Within DFT (LDA), NaBiO3 (R3c) is found to have a volume of 13.2 Å³ per atom. In experiments on NaBiO3 (R-3), the volume is 14.31 Å³/atom (diffraction).
Within DFT (LDA), antiperovskite Li3OBr (Pm-3m) is found to have a volume of 11.7 Å³ per atom. Experiment gives Li3OBr (Pm-3m) a volume of 13.35 Å³/atom (diffraction).
monoclinic VTa3N4O4 (Cm) (uniaxially strained by +3% along [010]) was studied in DFT-PBEsol, where its volume equals 13.0 Å³ per atom.
Within DFT-PBE, cubic Bi4Cu3Mg3 (P-43m) is found to have a volume of 27.5 Å³ per atom.
Within DFT-PBE, orthorhombic PbSi4C4Sn (Imm2) is found to have a volume of 14.2 Å³ per atom.
Within DFT-PBE, Sn2Si3Ge5 (R3m) (+1.5% uniaxial strain along [0001]) is found to have a volume of 25.3 Å³ per atom.
Within DFT-PBE, orthorhombic SnIn3Cu4 (Pmm2) (uniaxially strained by +1.2% along [001]) is found to have a volume of 18.4 Å³ per atom.
Within PET-OMAD-S (machine-learned potential), In2PAs (P-4m2) (+1.5% biaxial strain in the (001) plane) is found to have a volume of 27.1 Å³ per atom.
monoclinic MgGeN2 (P21/c) (biaxial ε∥ = -1%, (010) plane) was studied in DFT-PBEsol, where its volume equals 12.4 Å³ per atom.
CsCl-type CsBr was studied in r2SCAN+D3(BJ), where its volume equals 39.4 Å³ per atom.
tetragonal ordered In0.5Al0.5Sb (P-4m2) (uniaxially strained by -0.5% along [100]) was studied in PBE+D3(BJ), where its volume equals 32.1 Å³ per atom.
Within DFT-PBEsol, trigonal Zn5CdS6 (P3m1) is found to have a volume of 20.1 Å³ per atom.
monoclinic Hf2SnO6 (C2) was studied in DFT-PBEsol, where its volume equals 23.2 Å³ per atom.
Within DFT-PBE, rhombohedral ordered PbSe0.5Te0.5 (R-3m) is found to have a volume of 32.8 Å³ per atom.
hexagonal In2BaP2 (P63/mmc) was studied in RPBE, where its volume equals 29.9 Å³ per atom. In the lab, In2BaP2 (P21/m) shows a volume of 26.92 Å³/atom (90 K, diffraction).
trigonal Ta5ZrC6 (P-3m1) (uniaxially strained by +2% along [11-20]) was studied in DFT-r2SCAN, where its volume equals 11.5 Å³ per atom.